DFT results

trigonal Pd<sub>4</sub>Se<sub>5</sub>SnTe<sub>5</sub> (space group P3m1), -0.75% uniaxial strain parallel to [1-100] by r2SCAN+rVV10 -> volume 23.2 Å³/atom
monoclinic AsB<sub>5</sub>N<sub>2</sub>Sb<sub>2</sub> (space group C2) by PET-MAD-S 1.6 (machine-learned potential) -> volume 11.6 Å³/atom
CrSe2 (space group P-3m1), +0.75% biaxial strain in the (0001) plane by DFT-LDA -> volume 18.8 Å³/atom
orthorhombic silver difluoride, (001) plane strained biaxially by +3% by optB88-vdW -> volume 14.3 Å³/atom; vs experiment: unstrained AgF2 (Pbca): volume 13.59 Å³/atom (diffraction)
tetragonal FeMn<sub>3</sub>Zn<sub>4</sub> (space group P4/mmm) by GGA-PBEsol -> volume 12.5 Å³/atom
ZrWN2 (space group P-6m2) by GGA-PBEsol -> volume 10.9 Å³/atom
TiWSi4 (space group F222) by GGA-PBE -> volume 13.9 Å³/atom
paraelectric LN (space group R-3c) by GGA-PBE -> volume 10.8 Å³/atom; vs experiment: volume 10.29 Å³/atom (diffraction)
triclinic GeN<sub>4</sub>OSeSi<sub>3</sub> (space group P1), P1 chemical order, 46% hetero-pairs by GGA-PBEsol -> volume 13.1 Å³/atom
Co3Pd3Ni2 (space group Pmm2) by EAM (force field) -> volume 12.7 Å³/atom
CaMg2Bi2 (space group P-3m1), +0.5% biaxial strain in the (0001) plane by PET-OMAD-S (machine-learned potential) -> volume 29.7 Å³/atom; vs experiment: unstrained CaMg2Bi2 (P-3m1): volume 29.76 Å³/atom (diffraction)
monoclinic Ge<sub>2</sub>N<sub>2</sub>O (space group Cc), -0.5% uniaxial strain parallel to [010] by GGA-PBEsol -> volume 13.4 Å³/atom; vs experiment: unstrained Ge2N2O (Cmc21): volume 13.68 Å³/atom (diffraction)
orthorhombic ordered Sn<sub>0.125</sub>Ge<sub>0.875</sub> (space group Pmm2), (001) plane strained biaxially by +0.8% by GGA-PBE -> volume 25.7 Å³/atom
cubic CRu<sub>3</sub>Zr (space group Pm-3m) by PET-OMAD-S (machine-learned potential) -> volume 13.3 Å³/atom
Bi3As5 (space group R3m) by GGA-PBEsol -> volume 26.2 Å³/atom
HfTi2VSi4 (space group Pmm2) by GGA-PBEsol -> volume 14.8 Å³/atom
tetragonal CaCuGaP<sub>2</sub> (space group I-4m2) by GGA-PBEsol -> volume 17.6 Å³/atom
orthorhombic Al<sub>4</sub>CuIrRu<sub>2</sub> (space group Pmmm), (100) plane strained biaxially by +0.75% by SevenNet-l3i5 (machine-learned potential) -> volume 13.5 Å³/atom
orthorhombic Co<sub>3</sub>Pd (space group Pmmm) by EAM (force field) -> volume 12.3 Å³/atom
hexagonal La<sub>2</sub>MgP<sub>2</sub>Te (space group P-6m2) by GGA-PBE -> volume 34.4 Å³/atom
SrNi2As2 (space group I4/mmm), +1% biaxial strain in the (001) plane by RPBE -> volume 19.4 Å³/atom
rhombohedral HfN<sub>5</sub>Ti<sub>2</sub>Zr<sub>2</sub> (space group R3m), (0001) plane strained biaxially by +1.5% by GGA-PBEsol -> volume 10.9 Å³/atom
trigonal Al<sub>3</sub>BN<sub>4</sub> (space group P3m1) by PET-OMat-S (machine-learned potential) -> volume 9.5 Å³/atom
SiGe (space group R-3m), +1% uniaxial strain along [11-20] by Tersoff (force field) -> volume 21.4 Å³/atom